- Li2CaMgCl6 (R3, No. 146), Sc_Ca, 1 in 4: LDA theoretical widest gap near the Fermi level 4.640 eV, theoretical gap between filled and empty levels 0.000 eV
- Mg2CdHg4Te7 (Cm, No. 8), v_Te[0] (site 7 of 7), 42-atom cell: HSE theoretical widest gap near the Fermi level 0.637 eV, theoretical gap between filled and empty levels 0.637 eV
- potassium niobate (Pm, No. 6), Ir_Nb, 1 in 6: vdW-DF-C09 theoretical widest gap near the Fermi level 1.280 eV, theoretical gap between filled and empty levels 0.000 eV
- RbLiCl2 (P4/nmm, No. 129), Cl_i[0], 32-atom cell: HSE theoretical widest gap near the Fermi level 3.959 eV, theoretical gap between filled and empty levels 1.902 eV, net spin moment of the cell 1 μB, largest spin moment on one atom 0.543 μB
- Ba2HfTe4 (P21/m), neutral Hf vacancy, 28-atom cell: LDA (remark: doubtful: the moment doesn't fit the electron count, so bands are partly filled on this k-mesh) theoretical widest gap near the Fermi level 1.123 eV, theoretical gap between filled and empty levels 0.000 eV
- N5S5Cl (C2/c, No. 15): DD-r2SCANH theoretical widest gap near the Fermi level 2.685 eV, theoretical gap between filled and empty levels 2.685 eV
- InAl3N3P (Pm, No. 6), v_P[0], 32-atom cell: WC theoretical widest gap near the Fermi level 1.059 eV, theoretical gap between filled and empty levels 0.000 eV
- W3MoS5Te3 (Cm, No. 8): rVV10 theoretical widest gap near the Fermi level 0.665 eV, theoretical gap between filled and empty levels 0.665 eV
- MgAl2O4 (Cmcm), Ni substituting for Mg, 1 in 6: HSE theoretical widest gap near the Fermi level 4.839 eV, theoretical gap between filled and empty levels 4.839 eV, net spin moment of the cell 2 μB, largest spin moment on one atom 1.714 μB
- In2Al5As7 (R3m), Pb substituting for In (site 1 of 2), 1 in 6: r2SCAN+rVV10 (remark: doubtful) theoretical widest gap near the Fermi level 0.650 eV
- MgVO3 (Cmcm, No. 63), C_O (4-fold site), 1 in 18: GGA-PBEsol (remark: doubtful) theoretical widest gap near the Fermi level 1.040 eV
- Sr4As2Te (I41/amd), Sn substituting for As, 1 in 8: HSE theoretical widest gap near the Fermi level 0.534 eV, theoretical gap between filled and empty levels 0.000 eV
- P2WO8 (P-1), H substituting for O (site 4 of 6), 1 in 32: HSE (remark: doubtful: a hybrid seldom loses a moment, so this one has probably kept a false state from its start) theoretical widest gap near the Fermi level 3.295 eV, theoretical gap between filled and empty levels 0.000 eV, net spin moment of the cell 0.000 μB, largest spin moment on one atom 0.149 μB
- ferric arsenate (C2, No. 5), Co_Fe, 1 in 4: DD-RSH-CAM (remark: doubtful) theoretical widest gap near the Fermi level 6.899 eV
- VTaO4 (I4_1md, No. 109), Hf_Ta, 1 in 6: HSE theoretical widest gap near the Fermi level 1.198 eV, theoretical gap between filled and empty levels 1.198 eV, net spin moment of the cell 11 μB, largest spin moment on one atom 1.863 μB
- BaLaNO (R3m, No. 160), Gd_La, 1 in 7: HSE theoretical widest gap near the Fermi level 1.917 eV, theoretical gap between filled and empty levels 1.917 eV, net spin moment of the cell 7 μB, largest spin moment on one atom 6.865 μB
- Ni2B2ClF9 (P1, No. 1), close pair: HSE (remark: not the ground state) theoretical widest gap near the Fermi level 4.620 eV, theoretical gap between filled and empty levels 4.620 eV, net spin moment of the cell 8 μB, largest spin moment on one atom 1.810 μB
- barium trisulfide (Aea2, No. 41), Bi_S (5-fold site), 1 in 24: GGA-PBEsol (remark: doubtful) theoretical widest gap near the Fermi level 0.515 eV; vs experiment: BaS3 (P-421m): band gap 2.6 eV (film, 295 K, optical transmission)
- Cu3P2O8 (R3): r2SCAN+D3(BJ) (remark: not the ground state) theoretical widest gap near the Fermi level 2.415 eV, theoretical gap between filled and empty levels 1.179 eV
- Cu2HfSe3 (P-1, No. 2), I_Se (next to 3 Cu and 3 Hf), 1 in 12: r²SCAN theoretical widest gap near the Fermi level 0.876 eV, theoretical gap between filled and empty levels 0.000 eV
- Y2ScInN4 (C2/m, No. 12): HISS theoretical widest gap near the Fermi level 2.523 eV, theoretical gap between filled and empty levels 2.523 eV
- potassium tantalate (C2/c, No. 15): HSE theoretical widest gap near the Fermi level 5.034 eV, theoretical gap between filled and empty levels 5.034 eV; vs experiment: KTaO3 (Pm-3m): band gap 3.5 eV (n-type)
- TiV2MoO10 (P4, No. 75), Cu_i[0], 28-atom cell: HSE (remark: doubtful) theoretical widest gap near the Fermi level 1.058 eV
- Pt5S4Se6 (P-3m1, No. 164), Se_Pt[0] (site 1 of 3), 45-atom cell: HSE06+D3(BJ) theoretical widest gap near the Fermi level 0.549 eV, theoretical gap between filled and empty levels 0.549 eV